Simulation summary

[LDA (VWN)] rhombohedral indium monoselenide, uniaxially strained by -3% along [0001], zero transverse strain (remark: doubtful: the gap is so narrow that the bands may be crossed or inverted): computed lowest direct bandgap = 0.115 eV; vs experiment: unstrained InSe (rhombohedral, R3m): smallest direct gap 1.35 eV
[HSE06@PBE] AlGa2InO6 (space group P-3m1): computed lowest direct bandgap = 3.852 eV
[r2SCAN+D3(BJ)] antimony telluride (space group R-3m), -1% (0001) biaxial strain: computed lowest direct bandgap = 0.350 eV
[HSE06@PBE] Al2Ga3InSb6 (space group Cm), -0.8% axial strain in the [010] direction: computed lowest direct bandgap = 0.831 eV
[HSE06@PBE] SiO2 (space group P6222), +1.2% shear strain between [0001] and [11-20]: computed lowest direct bandgap = 7.636 eV; vs experiment: unstrained SiO2 (P42/mnm): optical gap 8.75 eV (single crystal, 290 K, optical absorption threshold)
[HSE06@PBE] MgSe2Zn (space group Cm), -1.6% (100) biaxial strain: computed lowest direct bandgap = 2.993 eV
[HSE06@PBE] C6GeSi5 (space group P3m1): computed lowest direct bandgap = 4.123 eV
[HSE06 hybrid DFT] Ca2ZrTiO6 (space group I4/m): computed lowest direct bandgap = 4.517 eV
[HSE03] barium titanate (space group Pm-3m), in the SrTiO3 lattice: computed lowest direct bandgap = 3.134 eV; vs experiment: unstrained BaTiO3 (Pm-3m): band gap 3.41 eV (thermal gap from high-temperature equilibrium conductivity (above 600 C), conductivity minimum vs PO2)
[HSE06@PBE] Ge7Si (space group C2/m): computed lowest direct bandgap = 0.749 eV
[DFT (PBEsol)] LiC (space group Immm): computed lowest direct bandgap = 3.416 eV
[HSE06@PBE] zinc metasilicate (space group Cm): computed lowest direct bandgap = 3.001 eV
[GW (G0W0 from PBE)] KNaGeF6 (space group F-43m), -1% biaxial strain in the (001) plane: computed lowest direct bandgap = 10.41 eV
[GW (G0W0 from PBE)] zinc silicon nitride (space group P3m1), +3.6% (0001) biaxial strain: computed lowest direct bandgap = 1.183 eV
[DFT (PBEsol)] Ga4O10SiSn (space group Amm2), in the Al4SnSiO10 lattice: computed lowest direct bandgap = 3.248 eV
[DFT (PBEsol)] HfZrO4 (space group P-4m2), +3% uniaxial strain along [001], other dimensions held: computed lowest direct bandgap = 4.461 eV